{"formula": "NaInSb4", "sg": "F222, No. 22", "xc": "HSE06", "calculated Eg (direct) [eV]": 1.52}
{"formula": "Be6B2S", "sg": "Immm, No. 71", "xc": "r²SCAN", "B0 [GPa]": 125}
{"formula": "potassium niobium oxide", "sg": "R-3, No. 148", "xc": "r2SCANh", "remark": "without LO-TO splitting", "ω_max(Γ) [1/cm]": 802, "observed": "KNbO3 (orthorhombic perovskite, Amm2): highest zone-centre phonon = 600 cm⁻¹ (ceramic, 300 K, Raman)"}
{"formula": "AgScV2Te4", "sg": "P21/m", "xc": "HSE06", "magnetic moment [μ_B/atom]": 0.00}
{"formula": "(0001)-oriented Y3Te4 surface", "sg": "R-3m, No. 166", "xc": "r2SCAN+rVV10", "surface energy per unit area [J m⁻²]": 0.14}
{"formula": "(201)-oriented GdFeNi4 surface", "sg": "Cmmm, No. 65", "xc": "r²SCAN", "work function [eV]": 3.93}
{"formula": "(211)-oriented PtHg2 surface", "sg": "P4/mmm, No. 123", "xc": "PBEsol", "surface energy per unit area [J m⁻²]": 0.87}
{"formula": "Ba5C24F8", "sg": "P3, No. 143", "xc": "r²SCAN", "enthalpy of formation [eV/atom]": -1.36}